Calculations on boron nitride (I-4m2, No. 119) (-2% biaxial strain in the (001) plane) with PBE0 yield a calculated maximum gap around the Fermi energy of 6.344 eV and a calculated HOMO-LUMO gap of 6.344 eV. When unstrained BN (hexagonal, P63/mmc) is measured, the band gap is 5.9 eV.

With DFT (PBEsol), we obtain for RbNiCl3 (P63/mmc) a calculated maximum gap around the Fermi energy of 1.010 eV and a calculated HOMO-LUMO gap of 1.010 eV.

Calculations on a neutral Ge-on-Si antisite in SiGe (Pmma) (32-atom cell) with DFT (PBE) yield a calculated maximum gap around the Fermi energy of 0.280 eV and a calculated HOMO-LUMO gap of 0.280 eV. When Si0.5Ge0.5 (alloy, amorphous) is measured, the optical gap is 1.43 eV (film, hydrogenated a-Si,Ge:H, about 50 at.% Ge, magnetron sputtered, Tauc plot).

With vdW-DF2, we obtain for a neutral S interstitial in 1T-HfS2 (P-3m1) (under -3% of biaxial strain in the (0001) plane, 27-atom cell) a calculated maximum gap around the Fermi energy of 0.667 eV and a calculated HOMO-LUMO gap of 0.667 eV. Experiment gives undoped HfS2 (P-3m1) a band gap of 1.96 eV (indirect).

With DFT (PBEsol), we obtain for ordered Sn0.2Si0.8C (R3m, No. 160) a calculated maximum gap around the Fermi energy of 0.682 eV and a calculated HOMO-LUMO gap of 0.682 eV.

With DFT-LDA, we obtain for CuPt-ordered In0.5Ga0.5P a calculated maximum gap around the Fermi energy of 0.501 eV and a calculated HOMO-LUMO gap of 0.501 eV. As measured, In0.5Ga0.5P (R3m) has a band gap of 1.8 eV (CuPt-ordered, 298 K, approximate, spontaneously ordered sample).

With PBEsol0, we obtain for the neutral V_In defect in Ga2ScInO6 (R3, No. 146) (40-site supercell) a calculated maximum gap around the Fermi energy of 2.974 eV, a calculated HOMO-LUMO gap of 1.584 eV, a total spin moment per cell of 3 μ_B and a largest local magnetic moment (spin contribution) of 0.608 μ_B.

Calculations on the neutral As_Ga defect in GaBAs2 (R3m, No. 160) (28-site supercell) with DFT-LDA yield a calculated maximum gap around the Fermi energy of 0.310 eV and a calculated HOMO-LUMO gap of 0.310 eV.

With mBJ, we obtain for ordered Ga0.75Al0.25As (Amm2, No. 38) a calculated maximum gap around the Fermi energy of 1.610 eV and a calculated HOMO-LUMO gap of 1.610 eV. As measured, Ga0.75Al0.25As (alloy, F-43m) has a band gap of 1.81 eV (film, 300 K, direct, reflectivity).

Calculations on the neutral V_Te defect (next to 1 Cd and 3 Zn) in ordered Cd0.5Zn0.5Te (P3m1, No. 156) (36-site supercell) with HSE06@PBE yield a calculated maximum gap around the Fermi energy of 1.915 eV and a calculated HOMO-LUMO gap of 1.915 eV.

Calculations on a neutral Zn vacancy in ZnV2O6 (C2) (36-atom cell) with DFT (PBE) yield a calculated maximum gap around the Fermi energy of 2.498 eV and a calculated HOMO-LUMO gap of 0.000 eV. When undoped ZnV2O6 (C2/m) is measured, the band gap is 2.09 eV (powder, diffuse reflectance).

With DFT-LDA, we obtain for ordered ZnS0.5Se0.5 (R3m, No. 160) a calculated maximum gap around the Fermi energy of 1.228 eV and a calculated HOMO-LUMO gap of 1.228 eV.